When the (10-10) surface of InAlO3 in P63/mmc (11.3 Å film) is calculated with PBE+D3(BJ), the ionization energy is 5.6 eV. We ran PBE on a (001) film of YN (about 12 Å thick) and found that its ionization energy is 3.1 eV. When the zinc-blende AlAs(110) surface (4.1 Å thick film) is calculated with PBE+D3(BJ), the ionization energy is 5.6 eV. As measured, AlAs (F-43m) has an ionisation energy of 6 eV. When the hexagonal Mg4PBr5(10-10) surface in No. 189 (13.6 Å thick film) is calculated with PBE, the ionization energy is 5.6 eV. When the monoclinic Mg3Zn2HgO6(100) surface in No. 5 (14.7 Å thick film) is calculated with PBE+U+D3(BJ), the ionization energy is 6.0 eV. When the rhombohedral ordered MgS0.8Se0.2(11-20) surface in No. 160 (8.1 Å thick film) is calculated with PBEsol, the ionization energy is 6.3 eV. When the hexagonal-diamond Ge(11-20) surface in No. 194 (hydrogen-terminated film, 8.0 Å thick) is calculated with r²SCAN, the ionization energy is 4.8 eV. We ran HSE06 on a (001) thin film of CsCl (approximately 14 Å thick, with Rb on the outermost Cs sites) and found that its ionization energy is 7.0 eV. We ran PBE on the (010) surface of monoclinic HfO2 in P21/c (5.2 Å film) and found that its ionization energy is 3.7 eV. When a sheet of ScBiSb2Te6 in Cm (1 layer) is calculated with rVV10 (remark: doubtful), the ionization energy is 5.6 eV. When a sheet of 3R-MoSe2 in R3m (4 layers) is calculated with PBE+D3(BJ) (remark: doubtful), the ionization energy is 4.8 eV. We ran PBEsol on the (110) surface of VNiSi in F-43m (7.7 Å film) and found that its ionization energy is 4.9 eV. We ran LDA on the (110) surface of ScAlN2 in P4/mmm (10.7 Å film) and found that its ionization energy is 3.9 eV. We ran PBE on the SC16 GaAs(001) surface (10.6 Å thick film) and found that its ionization energy is 4.8 eV. Experiment gives GaAs (F-43m) an ionisation energy of 5.4 eV ((001) face, c(2x8) reconstruction, corrected value, ultraviolet photoemission). We ran PBE on the trigonal ordered In0.25Al0.75N(11-20) surface in No. 156 (8.0 Å thick film) and found that its ionization energy is 5.3 eV. We ran PBE on the thortveitite-type Y2Si2O7(110) surface (16.3 Å thick film) and found that its ionization energy is 6.3 eV. We ran r²SCAN on the orthorhombic InGaAlAs3(010) surface in No. 44 (6.2 Å thick film) and found that its ionization energy is 5.2 eV. We ran PBE+D3(BJ) on the alpha-quartz SiO2(0001) surface in No. 154 (7.4 Å thick film) and found that its ionization energy is 8.5 eV. Experimentally, SiO2 (amorphous) has an ionisation energy of 9.4 eV. We ran HSE06 on the zinc-blende HgS(110) surface (18.7 Å thick film) and found that its ionization energy is 6.0 eV. As measured, HgS (phase not stated) has an ionisation energy of 5.9 eV (photoelectric threshold). We ran PBE+D3(BJ) on the rutile SnO2(100) surface in No. 136 (4.8 Å thick film) and found that its ionization energy is 7.8 eV. As measured, SnO2 (P42/mnm) has an ionisation energy of 7.9 eV (valence band maximum relative to vacuum). We ran r²SCAN on the rhombohedral In3Ga2As3Sb2(11-20) surface in No. 160 (6.5 Å thick film) and found that its ionization energy is 5.0 eV. We ran PBEsol on the (001) surface of monoclinic GaAlO3 in C2/m (11.1 Å film) and found that its ionization energy is 6.7 eV. When a neutral Se-on-Ge antisite (site 1 of 2) in a sheet of GeAsSe (24-atom cell) is calculated with PBE (remark: doubtful), the ionization energy is 5.0 eV. We ran PBE on the layered hexagonal AlN(10-10) surface in No. 194 (14.3 Å thick film) and found that its ionization energy is 4.6 eV. In the lab, AlN (P63mc) shows an ionisation energy of 9.5 eV (air-exposed epitaxial film, unchanged after sputter and anneal, synchrotron ARUPS). When the orthorhombic Ga3P2As(100) surface in No. 44 (7.8 Å thick film) is calculated with PBE, the ionization energy is 5.2 eV. When the B1 CdS(001) surface (5.4 Å thick film) is calculated with vdW-DF2, the ionization energy is 5.6 eV. Measurements on CdS (P63mc) find an ionisation energy of 7.26 eV (photoemission). When the orthorhombic CaZrS3(010) surface in No. 62 (5.5 Å thick film) is calculated with r2SCAN+D3(BJ), the ionization energy is 6.3 eV. We ran PBE0@PBE on the (110) surface plane of hafnon (HfSiO4) (9.4 Å thick film) and found that its ionization energy is 9.6 eV. When a free-standing 2D crystal of ordered ZrS1.5Se0.5 is calculated with PBE, the ionization energy is 6.0 eV. When the monoclinic Sc5AlN6(100) surface in No. 12 (20.1 Å thick film) is calculated with LDA, the ionization energy is 3.8 eV. When a sheet of beta-GaSe in P63/mmc (3 layers) is calculated with MS2, the ionization energy is 5.5 eV. In the lab, GaSe (phase not stated) shows an ionisation energy of 5.4 eV. When the c-Si(001) surface (hydrogen-terminated film, 13.7 Å thick) is calculated with vdW-DF-cx, the ionization energy is 5.0 eV.